formula  symmetry  system  method  remark  result  experimental value
CsPbO6I  P312  on the lattice of CsGeO6I  PBE0+SOC  -  computed band gap Eg 5.1 eV  -
ScSb3Se2Te4  Pm  -  mTASK  -  hole effective mass (harmonic mean over directions) 0.255 m_0  -
cubic rubidium hexafluorogermanate  Fm3̄m  -  LDA  doubtful  hole effective mass (harmonic mean over directions) 5.755 m_0  -
PtCoO2  R-3m  +4.5% shear strain between [1-100] and [11-20]  PBEsol  -  electrical resistivity at 300 K 4 μΩ·cm  unstrained PtCoO2 (delafossite 3R, R-3m): resistivity 1.8 μΩ cm (single crystal, in the basal plane, 295 K, electrical transport)